Simulation summary

Compound	Space group	Case	Functional	Remark	Result	measured
TiSi₂C₃	P6₃mc	-	DFT-r2SCAN	-	formation energy from the elements -0.3 eV per atom	-
ordered GaSe₀.₈₇₅S₀.₁₂₅	P3m1	neutral Se vacancy defect (site 7 of 7), 48-atom cell	PBE+D3(BJ)	-	calculated largest energy gap near the Fermi level 0.366 eV; calculated energy of the lowest unoccupied state relative to the highest occupied state 0.366 eV	-
Sc₄AlInN₆	Cmmm	-	DFT (LDA)	doubtful: the gap is so narrow that the bands may be inverted	m_e* 0.22 m₀	-
W4Se5S3	Cm	Bi substituting for S (site 1 of 3), 1 in 6	DFT-PBE	doubtful: the moment doesn't fit the electron count, so bands are partly filled on this k-mesh	net spin magnetisation per cell 0.749 μB; largest single-site spin moment (m_max) 0.243 μB	-
cadmium metaarsenate	P3̄1m	neutral native As interstitial, 27-atom cell	r2SCAN+rVV10	-	calculated largest energy gap near the Fermi level 1.677 eV; calculated energy of the lowest unoccupied state relative to the highest occupied state 0.000 eV	-
Cu₃AgI₄	P4̄3m	substitutional Zn impurity at the Ag site, 1 in 4	DFT-PBEsol	-	a-axis length 6.110 Å; mean dopant–neighbour distance over the 4 closest atoms 2.827 Å; relative change in volume per atom 0.680 %	-
RuIr₃O₈	Cmmm	neutral Ir vacancy defect (site 2 of 2), 24-atom cell	DFT-PBE	-	average outward displacement of the defect's nearest neighbors 0.140 Å; largest displacement of a host atom 0.198 Å	-
MgHg2S3	P3m1	(11-20) surface, 4.1 Å film	PBEsol+D3(BJ)	-	electron affinity (EA) 4.0 eV	-
Ba₂ScTaS₆	R3̄	-	DFT-PBE	-	a-axis length 7.045 Å; c 16.84 Å; density 4.769 g/cm^3; average nearest-neighbour interatomic distance 2.598 Å; minimum atomic pair distance r_min 2.445 Å	-
Hf₂ZrS₆	-	neutral S vacancy defect (next to 2 Hf and 1 Zr) in a sheet, 27-atom cell	HSEsol	doubtful	ionization potential (IP) 5.1 eV	-
(001) zirconium monogermanide surface	Pnma	10.8 Å film	DFT-PBE	-	electron work function 3.8 eV	-
TiAl₂	Cmmm	neutral O at an interstitial site, 36-atom cell, Al-rich	DFT-PBE	doubtful: it includes the strain energy of another functional's geometry	defect formation energy -2.4 eV	-
rhombohedral molybdenum diboride	-	-	DFT-PBEsol	-	electronic density of states near the Fermi level (within about 0.4 eV) 0.293 states/eV per atom	-
rocksalt sodium chloride	-	-	PBE+D3(BJ)	-	volume per atom 22 Å^3/atom	volume 22.43 Å³/atom (298 K, diffraction)
(110) chalcopyrite magnesium silicon nitride surface	-	9.8 Å film	DFT (LDA)	-	calculated lowest direct bandgap 2.802 eV	MgSiN2 (Pna21): smallest direct gap 6.35 eV (film, optical transmittance)
ordered In₀.₅Ga₀.₂₅Al₀.₂₅N	P3m1	-	DFT-PBEsol	-	a-axis length 3.329 Å; c 21.86 Å	-